How well do first-principles methods describe LiRuSn4 (I4/mcm)?

### Lattice constant a
| source | value | notes |
|---|---|---|
| measured | 6.626 Å | diffraction |
| DFT-PBE | 6.714 Å | calculated |

### Volume
| source | value | notes |
|---|---|---|
| measured | 20.43 Å³/atom | diffraction |
| rev-vdW-DF2 | 20.82 Å³/atom | calculated |
| SevenNet-l3i5 (machine-learned potential) | 21.22 Å³/atom | calculated |
| DFT (r2SCAN) | 20.69 Å³/atom | calculated |
| r2SCAN+rVV10 | 20.41 Å³/atom | calculated |
| DFT-PBEsol | 20.59 Å³/atom | calculated |
| DFT-PBE | 21.2 Å³/atom | calculated |

### Lattice constant c
| source | value | notes |
|---|---|---|
| measured | 11.17 Å | diffraction |
| DFT-PBE | 11.29 Å | calculated |